Compound, Space group, System, Functional, Volume [Å³/atom], expt.
Na2BaBe2F8, "R-3m, #166", -, r²SCAN, 12.1, -
Ga2AlB2P5, "R3m, #160", R3m order with 36% unlike pairs, r²SCAN, 16.8, -
C8H26Al2N4, "P-1, #2", -1% biaxial strain in the (001) plane, rVV10, 8.1, -
Pd2Ge3, "P63/mmc, #194", -, rMS-RPBEl, 17.5, -
Mg2LuTaO6, R3, -, HSE, 11.5, -
Ir2Rh4Al3Cd3, Pmmm, -, PET-OMat-S (machine-learned potential), 15.3, -
CaIrIn, "Pnma, #62", -, HSE, 21.9, -
Ruddlesden-Popper Sr2TiO4, I4/mmm, -, rigid-ion Morse (force field), 13.8, volume = 13.58 Å³/atom (diffraction)